We ran rev-vdW-DF2 on Li (space group Im-3m) and found that its calculated energy band gap is 0.00 eV. As measured, it has a band gap of 0 eV (bcc, a metal, no gap).

When CsCNS (space group Pnma) (+1% biaxial strain in the (001) plane) is calculated with PET-OMat-S (machine-learned potential), the atomic volume is 28.9 Å^3/atom. Measurements on unstrained CsCNS (Pnma) find a volume of 26.31 Å³/atom (diffraction).

When AlB5As6 (space group Amm2) is calculated with rev-vdW-DF2, the ΔH_f is 0.47 eV/atom.

We ran DFT-PBE on Ge5SiN8 (space group I-4) (+3% biaxial strain in the (001) plane, other dimensions held) and found that its average nearest-neighbour interatomic distance is 1.849 angstrom, its shortest Si–neighbor distance in the first coordination shell is 1.792 angstrom and its distance from Si to its farthest first-shell neighbor is 1.792 angstrom.

When ScBN2 (space group Cm) is calculated with DFT-PBE, the average distance from the B site to its 4 nearest neighbors is 2.066 angstrom.

When an ultrathin sheet of AsSbSeTe2 is calculated with DFT-PBEsol, the ionization potential is 4.54 eV.

We ran DFT-r2SCAN on the W-Mo-Ru-Rh compound W2Mo2Ru3Rh (space group Pm) and found that its DOS within ~0.2 eV of E_F is 0.752 states/eV per atom.

When the Zr-Pt-Ga compound Zr6PtGa2 (space group P-62m) is calculated with DFT-PBE, the ΔH_f is -0.56 eV/atom.

When antifluorite K2Se (space group Fm-3m) (+1.5% biaxial strain in the (001) plane) is calculated with GW (G₀W₀@PBE), the calculated energy band gap is 3.76 eV.

When the Ta-Nb-Al compound TaNbAl6 (space group C2/m) is calculated with DFT-PBEsol, the average distance from the Ta site to its 12 nearest neighbors is 2.812 angstrom.

When the Fe-Co-Pt-Ni compound FeCo2PtNi4 (space group P-4m2) is calculated with RPBE, the ΔH_f is -0.06 eV/atom.

When the indium arsenide InAs (+2.25% biaxial (110) strain at constant perpendicular cell length) is calculated with SevenNet-l3i5 (machine-learned potential), the lowest optical-branch frequency at the BZ center (negative for an imaginary mode) is 188.2 1/cm.